Simulation summary

o-LiBH₄ by RPBE (remark: it relaxed far from the starting structure) → E_form -0.30 eV/atom [measured: formation enthalpy = -45 kcal/mol (298 K)]
Nb₄AlC₃ MAX phase by BLYP → E_form -0.52 eV/atom
C15 ScAl2 in Fd-3m by PBE → E_form -0.49 eV/atom [measured: formation enthalpy = -141.6 kJ/mol (reaction calorimetry)]
rock-salt ThC by r2SCAN, corrected for spin-orbit coupling → E_form -0.44 eV/atom [measured: formation enthalpy = -123.8 kJ/mol (face-centred cubic, 298 K)]
tetragonal CsAuBr₃ perovskite by PBE → E_form -0.92 eV/atom
stannite Cu₂CoSnS₄ by vdW-DF2 → E_form -0.43 eV/atom
rock-salt CoO in Fm-3m by BEEF-vdW → E_form -0.64 eV/atom [measured: formation enthalpy = -237.9 kJ/mol]
LiSn₂As₂ in R3̄m, rhombohedral by r2SCAN+D4 → E_form -0.30 eV/atom